Simulation summary

compound	space group	functional	result	expt.
BiFe<sub>3</sub>O<sub>6</sub>	Pna2<sub>1</sub>	r2SCAN+U	net magnetic moment μ 0.00 Bohr magnetons per atom	-
ScW<sub>2</sub>	Fd-3m	DFT (r2SCAN)	calculated band gap 0.00 eV	-
AgAuO<sub>4</sub>H<sub>4</sub>	P-1	the learned potential PET-MAD, at its own relaxed structure and not DFT's	MLIP-relaxed volume 10.16 A^3/atom; formation energy from a machine learning potential at its own optimized geometries -0.674 eV/atom; MLIP energy above competing phases (MLIP-relaxed structures) 38 meV per atom	-
Ba<sub>3</sub>Ir<sub>2</sub>O<sub>9</sub>	P6<sub>3</sub>/mmc	DFT (r2SCAN)	V/N 14.6 A^3/atom	-
Ni<sub>2</sub>SiO<sub>5</sub>	P2<sub>1</sub>/c	r2SCAN+U	ΔH<sub>f</sub> -1.66 eV/atom	-
Sr<sub>2</sub>Cu<sub>8</sub>Fe<sub>6</sub>O<sub>15</sub>	C2	r2SCAN+U	ρ 4.79 g/cm³; energy relative to competing phases 57 meV per atom	-
Ga2TaSe5	P1	r2SCAN+rVV10	V/N 25.2 A^3/atom	-
Ir<sub>2</sub>SiO<sub>6</sub>	Pnma	DFT (r2SCAN)	ρ 8.56 g/cm³; energy relative to competing phases 221 meV per atom; E<sub>coh</sub> per atom 5.41 eV/atom; electronic density of states at the Fermi level N(E<sub>F</sub>) 0.11 per eV per atom	-
LiBO<sub>2</sub>	P4<sub>1</sub>2<sub>1</sub>2	DFT (r2SCAN)	V/N 7.2 A^3/atom	LiBO2 (P21/c): volume = 9.26 Å³/atom (diffraction)
SrHf<sub>2</sub>H<sub>6</sub>	P4/nmm	DFT (r2SCAN)	ρ 8.04 g/cm³; energy relative to competing phases 61 meV per atom; E<sub>coh</sub> per atom 3.69 eV/atom; electronic density of states at the Fermi level N(E<sub>F</sub>) 0.33 per eV per atom	-
Ba<sub>2</sub>ScSi<sub>2</sub>O<sub>7</sub>Br	P4bm	hybrid DFT (HSE06)	V/N 16.2 A^3/atom	-
Mn<sub>2</sub>VS<sub>3</sub>	P6<sub>3</sub>/mcm	r2SCAN+rVV10	ρ 4.32 g/cm³; energy relative to competing phases 11 meV per atom; E<sub>coh</sub> per atom 4.68 eV/atom	-
FeNi3	P63/mmc	DFT (r2SCAN)	r2SCAN saturation magnetization μ_0M_s 1.39 T; self-consistent anisotropy field B<sub>a</sub> at the r2SCAN level 0.9 T; theoretical maximum BH product from self-consistent r2SCAN calculations 383 kJ/m³; magnetic hardness parameter κ (self-consistent r2SCAN) 0.57	-
Cu<sub>2</sub>NiF<sub>8</sub>	Pbcn	r2SCAN+U	V/N 10.6 A^3/atom	-
NiHfTe4	P-3m1	r2SCAN+rVV10	ρ 7.81 g/cm³; energy relative to competing phases 7 meV per atom; E<sub>coh</sub> per atom 4.21 eV/atom; electronic density of states at the Fermi level N(E<sub>F</sub>) 0.36 per eV per atom	-
Be<sub>3</sub>Bi<sub>2</sub>P<sub>4</sub>	P-1	r2SCAN+rVV10	V/N 19.8 A^3/atom	-